{"compound": "β-quartz GeO2", "space_group": "P6222", "method": "GGA-PBE", "cell volume per atom [Å3/atom]": 16.9, "measured": "GeO2 (P42/mnm): volume 9.26 Å³/atom (diffraction)"}
{"compound": "D023-ZrGa3", "method": "PET-MAD-S 1.6 (machine-learned potential)", "cell volume per atom [Å3/atom]": 17.1}
{"compound": "ordered Sn0.25Si0.75", "space_group": "Fmm2", "method": "GGA-PBE", "cell volume per atom [Å3/atom]": 25.3}
{"compound": "tin(IV) oxide (SnO2)", "space_group": "C2/c", "method": "rigid-ion Morse (force field)", "cell volume per atom [Å3/atom]": 16.8, "measured": "SnO2 (P42/mnm): volume 11.91 Å³/atom (diffraction)"}
{"compound": "GaAl2P3", "space_group": "P3m1", "method": "GFN1-xTB (tight binding)", "cell volume per atom [Å3/atom]": 21.8}
{"compound": "MgLa2P2Te", "space_group": "P-6m2", "method": "GGA-PBE", "cell volume per atom [Å3/atom]": 34.4}
{"compound": "ZrNbN2", "space_group": "P4/mmm", "method": "PET-OMat-S (machine-learned potential)", "cell volume per atom [Å3/atom]": 11.6}
{"compound": "Y3Ag4", "space_group": "R-3", "method": "r²SCAN", "cell volume per atom [Å3/atom]": 23.1}
{"compound": "WMoS2Te2", "space_group": "P3m1", "method": "rVV10", "cell volume per atom [Å3/atom]": 22.1}
{"compound": "tungsten(IV) sulfide (WS2)", "space_group": "P63/mmc", "method": "GFN1-xTB (tight binding)", "cell volume per atom [Å3/atom]": 17.1, "measured": "volume 17.68 Å³/atom (diffraction)"}
{"compound": "CuAu-ordered Al0.5Ga0.5N", "space_group": "P-4m2", "system": "biaxially strained by +2% in the (001) plane", "method": "LDA", "cell volume per atom [Å3/atom]": 11.1}
{"compound": "tantalum monoarsenide (TaAs)", "space_group": "I41md", "method": "SevenNet-0+D3(BJ) (machine-learned potential)", "cell volume per atom [Å3/atom]": 17.1}
{"compound": "AlTiGeN", "space_group": "P-6m2", "method": "LDA", "cell volume per atom [Å3/atom]": 15.3}
{"compound": "K2TaNbS6", "space_group": "Pmm2", "method": "MACE-MPA-0 (machine-learned potential)", "cell volume per atom [Å3/atom]": 25.3}
{"compound": "NbW2CN2", "space_group": "P3m1", "system": "at a pressure of 2 GPa", "method": "r²SCAN", "cell volume per atom [Å3/atom]": 12.5}
{"compound": "SiSbBr", "space_group": "P3m1", "method": "rev-vdW-DF2", "cell volume per atom [Å3/atom]": 26.7}
{"compound": "InGa2Al3P6", "space_group": "P31m", "method": "r²SCAN", "cell volume per atom [Å3/atom]": 21.2}
{"compound": "KYIn2P2", "space_group": "Pmm2", "system": "at a pressure of 3 GPa", "method": "PET-OMat-S (machine-learned potential)", "cell volume per atom [Å3/atom]": 25.4}
{"compound": "PbSnSeTe", "space_group": "P4/mmm", "system": "biaxially strained by -2% in the (001) plane", "method": "vdW-DF2", "cell volume per atom [Å3/atom]": 34.6}
{"compound": "BaZnAsF", "space_group": "P4/nmm", "system": "-2.4% uniaxial deformation along [100]", "method": "PET-OMAD-S+D3(BJ) (machine-learned potential)", "cell volume per atom [Å3/atom]": 19.8}
{"compound": "AgBiS2", "space_group": "P3m1", "method": "rev-vdW-DF2", "cell volume per atom [Å3/atom]": 27.8, "measured": "AgBiS2 (P-3m1): volume 22.79 Å³/atom (diffraction)"}
{"compound": "ordered WNbSi1.5Ge0.5", "space_group": "Pmm2", "method": "MS2", "cell volume per atom [Å3/atom]": 15.4}
{"compound": "MoRu", "space_group": "P-6m2", "method": "GGA-PBEsol", "cell volume per atom [Å3/atom]": 14.3}
{"compound": "ordered Sn0.5Si1.5GeC", "space_group": "P3m1", "method": "LDA", "cell volume per atom [Å3/atom]": 16.7}